Simulation summary

Calculations on NaLaPb2 in P4/mmm with r2SCAN yield a compression modulus of 42 GPa.
Calculations on Co₅Ga₆ in Immm with PBEsol yield a compression modulus of 178 GPa.
Calculations on Cd₃₁Be₈TaTe₄₀ in P1 with r2SCAN+rVV10 yield a compression modulus of 45 GPa.
Calculations on CaNi₂O₄ in Cmcm with r2SCAN yield a compression modulus of 183 GPa.
With r2SCAN+rVV10, we obtain for Sr₂Ni₂GeN in Immm a compression modulus of 82 GPa.
Calculations on PrFeGe₃ in I4mm with r2SCAN yield a compression modulus of 87 GPa.
With r2SCAN+rVV10, we obtain for Sc₁₅In₁₆ZrS₄₈ in P1 a compression modulus of 41 GPa.
With LDA, we obtain for Sc₃GaN₂ in P6₃/mmc a compression modulus of 145 GPa.
With r2SCAN+rVV10, we obtain for MgHg3S4 in P-43m a compression modulus of 61 GPa.
Calculations on calcium orthostannate in Pbam with PBEsol yield a compression modulus of 127 GPa. In experiments on it, the bulk modulus is 125 GPa (orthorhombic Pb2PtO4-type, 300 K, high-pressure synchrotron powder XRD).
With r2SCAN, we obtain for cadmium hafnate in R3̄ a compression modulus of 157 GPa.
Calculations on PrScS3 in Pnma with r2SCAN yield a compression modulus of 80 GPa.